Computed values

| Compound | Space group | Case | Theory | V/N [Å³ per atom] | experiment |
|---|---|---|---|---|---|
| GaPbIO6 | P312, No. 149 | ε_biax = -0.5% in the (0001) plane | r2SCAN | 13.8 | - |
| SnHfTa2S8 | P2/m | - | rVV10 | 22.0 | - |
| Rb3BAs2 | C2/c, No. 15 | - | LDA | 31.7 | volume 34.62 Å³/atom (diffraction) |
| monobromosilane | Cmc21, No. 36 | - | r2SCAN+D3(BJ) | 17.2 | - |
| calcium monotelluride | P63/mmc, No. 194 | - | PBEsol | 31.5 | CaTe (Fm-3m): volume 31.93 Å³/atom (diffraction) |
| Ta3W | Pm-3n, No. 223 | - | TM | 17.7 | - |
| MgHfSb | P4/nmm, No. 129 | - | PET-OMAD-S (machine-learned potential) | 22.4 | - |
| LaAl | P63/mmc, No. 194 | - | PBEsol | 25.2 | - |
| ScAgCd2 | Fm-3m, No. 225 | - | SevenNet-l3i5 (machine-learned potential) | 20.3 | - |
| BaSi2 | P6/mmm | -0.5% uniaxial strain along [11-20] | PBEsol | 24.1 | unstrained BaSi2 (P6/mmm): volume 26.87 Å³/atom (diffraction) |
| A15 Ta3Pt | - | - | EAM (force field) | 18.1 | - |
| beta-tungsten diphosphide | - | - | PBEsol | 14.5 | volume 14.64 Å³/atom (diffraction) |
| NiAlSb | F-43m, No. 216 | - | r2SCAN | 17.2 | - |
| Ta2Au | P4/nmm, No. 129 | - | HISS+SOC | 17.5 | - |
| Ti6Cd2Cu | Fmmm, No. 69 | uniaxial [010] strain of +2.25% | HISS | 17.4 | - |
| Sc3Sb2Te | P-3m1, No. 164 | - | HSE06 | 25.2 | - |